Calculations on a two-dimensional (2D) nanosheet of ordered GaTe0.5S0.5 in C2/m (1 ML) with DFT (LDA) yield a VBM depth below vacuum of 5.63 eV.

With BLYP, we obtain for sodium replacing strontium in SrLaPd2As2 in P-3m1 (sublattice concentration 1/4) (remark: doubtful: it includes the strain energy of another functional's geometry) a substitution energy of 1.94 eV.

With DFT-PBEsol, we obtain for the (11-20) face of V4AgGaC2 in P-6m2 (film 7.2 angstroms in thickness) an electron work function of 3.84 eV.

Calculations on a neutral aluminum-on-germanium antisite in La3RhAl3Ge2 in P31m (27 atoms/cell) with DFT-r2SCAN yield an average nearest-neighbor outward relaxation at the defect site of -0.005 Å and a maximum displacement of a host atom from its unrelaxed position of 0.082 Å.

With DFT-PBEsol, we obtain for a neutral In vacancy (site 1 of 4) in In9Sn2Bi in P4/mmm (24-atom cell) a density of electronic states g(E) within roughly 0.4 eV on either side of the Fermi level of 0.535 states/eV per atom.

Calculations on the (010) face of FeSb2 in Pnnm (film 9.6 angstroms in thickness) with DFT-PBEsol yield an average nearest-neighbor distance of 2.525 Å, a separation of the film's two opposite outermost atomic planes of 8.504 Å and a minimum interatomic distance of 2.506 Å.

Calculations on niobium replacing vanadium (next to 4 Mo, 4 Pd and 6 V) in V3Mo2Pd in P4/mmm (sublattice concentration 1/12) with DFT-r2SCAN yield a lattice parameter a of 3.094 Å, a unit-cell parameter c of 9.107 Å, an average distance from the impurity site to the 14 nearest atoms of 2.886 Å and a ΔV/V (per-atom volumes) of 1.353 %.

Calculations on TiTaNi2Al2Si2 in Pmm2 with DFT-PBEsol (remark: doubtful: the cell and its end members may not have kept one structure) yield a formation energy referenced to the Pmm2 phases of TiTaNi2Al4 and TiTaNi2Si4 of 25.51 meV atom⁻¹.

Calculations on a neutral missing germanium atom (site 3 of 3) in Ge5Si2C in Cmm2 (32 atoms/cell) with r²SCAN+SOC yield a density of electronic states g(E) within roughly 0.4 eV on either side of the Fermi level of 0.224 states/eV per atom.

With optPBE-vdW, we obtain for MgAu2Al in I4/mmm a theoretical bandgap energy of 0.00 eV.

Calculations on a neutral missing chromium atom (6-fold site) in CuCr5Se8 in I-4m2 (28-atom cell, chemical potentials of the pure elements) with DFT-PBEsol yield a formation enthalpy of 2.03 eV.

Calculations on gold replacing magnesium (4-fold site) in Mg6YAg4 in P-6m2 (sublattice concentration 1/18) with DFT-PBEsol yield a substitution energy of -0.56 eV.

With v2-sregTM, we obtain for a slab model of the (100) surface of Y8Ti (thickness ≈ 10 Å, indexed as {110} in the underlying cubic cell, Sc substituted for the outermost Y) an electron work function of 3.37 eV.

With DFT-r2SCAN, we obtain for Y2CrMnO6 in P2_1/c (remark: not the ground state) a cell volume per atom of 11.1 Å³ per atom.

With DFT-PBEsol, we obtain for V8Co3Pd9 in Cm (remark: doubtful) a magnetic moment per atom of 0.06 Bohr magnetons per atom.

With BLYP, we obtain for the (110) face of TiW2Mn in F-43m (film 8.6 angstroms in thickness) a density of electronic states g(E) within roughly 0.2 eV on either side of the Fermi level of 0.939 states/eV per atom, a spin polarization P close to the Fermi level of -11.69 % and a highest spin magnetic moment among all atomic sites of 1.949 μ_B.

Calculations on TaPt in P4/nmm with DFT-r2SCAN yield a density of electronic states g(E) within roughly 0.4 eV on either side of the Fermi level of 0.458 states/eV per atom.

Calculations on a neutral Mo vacancy (site 5 of 8) in WMo9Ge4Si2 in P1 (32-atom cell) with DFT-HSE06 yield a density of electronic states g(E) within roughly 0.4 eV on either side of the Fermi level of 0.434 states/eV per atom.

With mTASK, we obtain for phosphorus replacing nitrogen in Ti4AlCN2 in P6_3/mmc (8.33% P doping) a density of electronic states g(E) within roughly 0.4 eV on either side of the Fermi level of 0.343 states/eV per atom.

With DFT-r2SCAN, we obtain for In4AsNSb2 in Pm a density of 5.941 g/cm3, an average nearest-neighbor distance of 2.465 Å, a lattice parameter a of 7.004 Å, a cell length b of 4.236 Å, a unit-cell parameter c of 7.460 Å and an angle β between the conventional lattice vectors a and c of 90.56 deg.

With DFT-PBEsol, we obtain for Ba2Sr2Ga12AlIn3 in I4mm a theoretical bandgap energy of 0.00 eV.

With DFT-PBEsol, we obtain for beta-Co2As2O7 in C2/m (remark: doubtful: it relaxed to a cell whose proportions differ from the given one's by over 8%) a min. optical phonon freq. at Γ (imag. as negative) of -78.73 cm⁻¹.

With WC, we obtain for cobalt replacing iridium in Y3Ir2Pd in Cmmm (25% Co doping) a density of electronic states g(E) within roughly 0.4 eV on either side of the Fermi level of 0.555 states/eV per atom, a spin polarization P close to the Fermi level of -7.96 %, a total spin moment per cell of 0.562 μ_B and a highest spin magnetic moment among all atomic sites of 0.861 μ_B.

Calculations on SrRuO3 in Imma with DFT (LDA) yield a density of electronic states g(E) within roughly 0.4 eV on either side of the Fermi level of 0.715 states/eV per atom, a spin polarization P close to the Fermi level of -6.33 % and a highest spin magnetic moment among all atomic sites of 0.644 μ_B. Measurements on SrRuO3 (Pnma) find an ordered moment of 1.4 μB (for Ru, neutron powder diffraction).

Calculations on Al substituting for Zn in LiZn2GaS4 in I-42m (1 in 8) with DFT-r2SCAN yield a lattice parameter a of 5.472 Å, a unit-cell parameter c of 10.66 Å, an average distance from the impurity site to the 4 nearest atoms of 2.286 Å and a ΔV/V (per-atom volumes) of 1.360 %.

Calculations on CdI2-type NiO2 with M11 yield a theoretical widest band gap in the vicinity of the Fermi level of 7.576 eV and a theoretical electronic gap between occupied and empty levels of 7.576 eV.

With DFT-r2SCAN, we obtain for the (100) surface of BaMnPF in P4/nmm (7.9 Å film) an electron work function of 2.84 eV.

With PBEsol+D3, we obtain for the (010) surface of CdZnS2 in Cm (5.9 Å film) an electron affinity of 3.73 eV.

Calculations on the (11-20) face of Cs5CuSb2 in R-3m (film 9.5 angstroms in thickness) with r²SCAN+rVV10 yield an electron affinity of 1.91 eV.

With PET-OMat-S (machine-learned potential), we obtain for a neutral Ge vacancy (site 12 of 13) in SnGe13 in R3m (42-atom cell, Sn-rich) a formation enthalpy of 2.31 eV.

With r²SCAN+SOC, we obtain for neutral hydrogen at an interstitial site in Ba2Pd3Ga4Sn in C222 (30-atom cell, chemical potentials of the pure elements) (remark: doubtful: it includes the strain energy of another functional's geometry) a formation enthalpy of -0.09 eV.

With vdW-DF-C09, we obtain for antimony replacing phosphorus in AgZnPO4 in I-4 (sublattice concentration 1/5) (remark: doubtful: it includes the strain energy of another functional's geometry) a substitution energy of 4.91 eV.